| formula | symmetry | system | theory | remark | result | measured |
|---|---|---|---|---|---|---|
| iridarsenite (As2Ir) | P21/c | based on the r2SCAN crystal structure | HSE06 | - | calculated band gap 1.31 eV | optical gap 1.0 eV (300 K, direct, approximate) |
| strontium hexaferrite (Fe12O19Sr) | - | - | RPBE | - | volume 11.2 Å³/atom | volume 10.81 Å³/atom (293 K, diffraction) |
| monoclinic O4PSm | - | - | PBE+D3 | of the electrons alone, at long wavelengths | refractive index 1.88; birefringence 0.0757 | - |
| orthorhombic Ni3O8V2 | Cmce | - | rVV10 | - | lattice constant a 5.946 Å; lattice constant b 11.505 Å; lattice constant c 8.273 Å | a = 5.927, b = 11.377, c = 8.233 Å (orthorhombic Kagome-staircase, 300 K, Cmca setting, powder XRD, on the paper's own axes) |
| orthorhombic InKO6Te2 | Pnma | - | vdW-DF2 | - | calculated band gap 2.77 eV | - |
| rock-salt EuS | Fm-3m | - | optB86b-vdW | - | net moment 3.48 μB/atom | saturation moment per atom 3.45 μB (extrapolated to 0 K) |
| hexagonal CuDyGe | P63mc | - | HSE06 | - | energy of formation -0.78 eV/atom | - |
| cubic Laves phase Al2Lu | - | - | r2SCANh | - | volume 19.1 Å³/atom | - |
| AlB2-type B2Ta | P6/mmm | - | PBEsol, at 300 K with vibrations, on the crystal relaxed again in that | - | volume 9.1 Å³/atom | volume 8.90 Å³/atom (diffraction) |
| Ca3Fe2O12Si3 garnet | - | - | revTPSS | - | volume 11.1 Å³/atom | volume 10.94 Å³/atom (100 K, diffraction) |
| α-CdO4S | - | - | SCAN | - | volume 12.1 Å³/atom | volume 12.12 Å³/atom (diffraction) |
| delta-AuSn | P63/mmc | - | HSE06 | - | energy of formation -0.13 eV/atom | formation enthalpy -30.5 kJ/mol (at 273 K, by metal solution calorimetry) |
| orthorhombic ClOTi | Pmmn | - | PBE0, Reuss's bound, as under hydrostatic pressure | - | bulk modulus 3 GPa | bulk modulus 31 GPa (orthorhombic layered oxyhalide, ambient-pressure phase, 300 K, synchrotron x-ray powder diffraction) |
| orthorhombic BaO5Si2 | - | - | revPBE | of the electrons alone, at long wavelengths | refractive index 1.64; birefringence 0.0287 | refractive index 1.617 (sanbornite (β, orthorhombic), at 589 nm, single value for biaxial crystal) |
| monoclinic KS8Sb5 | Pc | - | revPBE | it relaxed far from the starting structure | lattice constant a 9.444 Å; lattice constant b 21.517 Å; lattice constant c 14.266 Å; cell angle β 135.65 degrees | - |
| antifluorite Mg2Pb | - | - | r2SCANh | - | lattice constant a 6.809 Å | a = 6.81 Å (cF12) |